Simulation summary

trigonal Li2RhScO4 (P-3m1)
functional: PBEsol
lattice constant a: 3.163 Å
lattice constant c: 11.03 Å
density: 3.923 g/cm³
mean distance to the nearest neighbour: 1.842 Å

Al8P7As (Cm), +1% biaxial strain in the (010) plane
functional: PBEsol
lattice constant a: 13.48 Å
lattice constant b: 3.849 Å
lattice constant c: 13.54 Å
density: 2.434 g/cm³
mean distance to the nearest neighbour: 2.329 Å
shortest distance from Al to its first shell of neighbours: 2.389 Å

orthorhombic ZrTi4N5 (Immm), under 1.5 GPa pressure
functional: PBEsol
lattice constant a: 3.017 Å
lattice constant b: 4.287 Å
lattice constant c: 15.14 Å
density: 5.982 g/cm³
mean distance to the nearest neighbour: 2.105 Å
shortest distance from Ti to its first shell of neighbours: 2.092 Å

Ta3NbSe16I2 (F222), +1% uniaxial strain along [001]
functional: PBEsol
lattice constant a: 12.75 Å
lattice constant b: 13.28 Å
lattice constant c: 13.51 Å
density: 6.251 g/cm³
mean distance to the nearest neighbour: 2.523 Å
shortest distance from Ta to its first shell of neighbours: 2.581 Å

monoclinic CrMo3O12 (Pm), uniaxially strained by +0.5% along [010]
functional: rVV10
lattice constant a: 3.988 Å
lattice constant b: 3.667 Å
lattice constant c: 13.86 Å
density: 4.358 g/cm³
mean distance to the nearest neighbour: 1.748 Å
shortest distance from O to its first shell of neighbours: 1.579 Å

tetragonal BaTi3O6 (P4/mmm)
functional: PBE
lattice constant a: 3.968 Å
lattice constant c: 7.720 Å
density: 5.149 g/cm³
mean distance to the nearest neighbour: 2.089 Å
shortest distance from Ba to its first shell of neighbours: 2.806 Å
longest distance from Ba to its first shell of neighbours: 2.924 Å

trigonal Ga4Al2N3P3 (P3m1), +1% (0001) biaxial strain
functional: PBEsol
lattice constant a: 3.515 Å
lattice constant c: 17.22 Å
density: 4.217 g/cm³
mean distance to the nearest neighbour: 2.068 Å
shortest distance from Al to its first shell of neighbours: 1.885 Å
longest distance from Al to its first shell of neighbours: 2.081 Å

cubic CrCoZnSi (F-43m), under 6 GPa pressure
functional: PBE
lattice constant a: 5.734 Å
density: 7.201 g/cm³
mean distance to the nearest neighbour: 2.483 Å
mean distance from the Cr site to its 8 nearest neighbours: 2.483 Å

orthorhombic NbWMo3 (Fmm2)
functional: PBEsol
lattice constant a: 3.158 Å
lattice constant b: 4.472 Å
lattice constant c: 22.35 Å
density: 11.88 g/cm³
mean distance to the nearest neighbour: 2.711 Å
shortest distance from Mo to its first shell of neighbours: 2.700 Å

SnGe3SSe3 (Pm), at 1 GPa
functional: rev-vdW-DF2
lattice constant a: 4.348 Å
lattice constant b: 3.892 Å
lattice constant c: 10.94 Å
density: 5.434 g/cm³
mean distance to the nearest neighbour: 2.555 Å
shortest distance from Ge to its first shell of neighbours: 2.405 Å

Co3PdSi4 (R3), at 12 GPa
functional: PBEsol
lattice constant a: 6.221 Å
lattice constant c: 7.756 Å
density: 7.579 g/cm³
mean distance to the nearest neighbour: 2.301 Å
shortest distance from Co to its first shell of neighbours: 2.290 Å
longest distance from Co to its first shell of neighbours: 2.748 Å

delta-WN (P-6m2), +2.4% uniaxial strain along [1-100]
functional: PBE
lattice constant a: 2.917 Å
lattice constant c: 2.890 Å
density: 15.64 g/cm³
mean distance to the nearest neighbour: 2.204 Å
shortest distance from N to its first shell of neighbours: 2.204 Å
longest distance from N to its first shell of neighbours: 2.225 Å
expt.: unstrained WN (delta, hexagonal, P-6m2): a = 2.893, c = 2.826 Å; unstrained WN (hexagonal, P-6m2): density 15940 kg/m³

In2AlP2Sb (P3m1)
functional: PBE
lattice constant a: 4.250 Å
lattice constant c: 10.52 Å
density: 4.444 g/cm³
mean distance to the nearest neighbour: 2.535 Å

trigonal ZrWMo4N6 (P3m1), uniaxially strained by +1.2% along [1-100]
functional: PBEsol
lattice constant a: 2.887 Å
lattice constant c: 17.11 Å
density: 10.06 g/cm³
mean distance to the nearest neighbour: 2.165 Å
shortest distance from Mo to its first shell of neighbours: 2.141 Å
longest distance from Mo to its first shell of neighbours: 2.207 Å

CoPd4C (P21/c)
functional: PBE
lattice constant a: 6.170 Å
lattice constant b: 8.236 Å
lattice constant c: 8.713 Å
β of the conventional cell: 133.4 °

orthorhombic WMo3Te8 (Imm2), -3.6% (001) biaxial strain
functional: rev-vdW-DF2
lattice constant a: 3.408 Å
lattice constant b: 27.12 Å
lattice constant c: 6.207 Å
density: 8.640 g/cm³
mean distance to the nearest neighbour: 2.709 Å
shortest distance from W to its first shell of neighbours: 2.714 Å

orthorhombic NbTi3Si4 (Pmmm), +0.5% (001) biaxial strain
functional: PBEsol
lattice constant a: 3.567 Å
lattice constant b: 4.334 Å
lattice constant c: 7.529 Å
density: 4.978 g/cm³
mean distance to the nearest neighbour: 2.584 Å
shortest distance from Nb to its first shell of neighbours: 2.621 Å

monoclinic PtNi3Si4 (Pm), +1.2% (010) biaxial strain
functional: PBE
lattice constant a: 5.351 Å
lattice constant b: 3.372 Å
lattice constant c: 5.835 Å
density: 7.626 g/cm³
mean distance to the nearest neighbour: 2.331 Å
shortest distance from Ni to its first shell of neighbours: 2.273 Å

β-GaS (P63/mmc)
functional: PBE+D3(BJ)
lattice constant a: 3.588 Å
lattice constant c: 15.39 Å
density: 3.940 g/cm³
mean distance to the nearest neighbour: 2.341 Å
shortest distance from S to its first shell of neighbours: 2.341 Å
longest distance from S to its first shell of neighbours: 2.341 Å
expt.: a = 3.59, c = 15.49 Å (hexagonal, layered), density 3.75 g/cm³ (hexagonal)

monoclinic tungsten diphosphide, uniaxially strained by -1.6% along [010]
functional: PBEsol
lattice constant a: 8.478 Å
lattice constant b: 3.101 Å
lattice constant c: 7.484 Å
density: 9.501 g/cm³
mean distance to the nearest neighbour: 2.378 Å
shortest distance from P to its first shell of neighbours: 2.188 Å
expt.: WP2 (alpha, monoclinic OsGe2-type, C2/m): a = 8.49, b = 3.162, c = 7.456 Å (single crystal, single-crystal X-ray diffraction, on the paper's own axes); unstrained WP2 (α, C2/m): density 9.3 g/cm³

trigonal SnSi4C3Ge2 (P3m1)
functional: PBEsol
lattice constant a: 3.464 Å
lattice constant c: 14.67 Å
density: 4.491 g/cm³
mean distance to the nearest neighbour: 2.009 Å
shortest distance from Si to its first shell of neighbours: 1.868 Å
longest distance from Si to its first shell of neighbours: 2.071 Å

rhombohedral CrV4N5 (R-3m), under 8 GPa pressure
functional: PBEsol
lattice constant a: 2.873 Å
lattice constant c: 34.67 Å
density: 6.548 g/cm³
mean distance to the nearest neighbour: 2.019 Å
mean distance from the Cr site to its 6 nearest neighbours: 2.004 Å

hexagonal AlBN2 (P-6m2)
functional: rVV10
lattice constant a: 2.894 Å
density: 2.303 g/cm³
mean distance to the nearest neighbour: 1.671 Å

rhombohedral SrNb3O6 (R3m)
functional: PBE
lattice constant a: 12.14 Å
lattice constant c: 2.867 Å
density: 6.289 g/cm³
mean distance to the nearest neighbour: 2.127 Å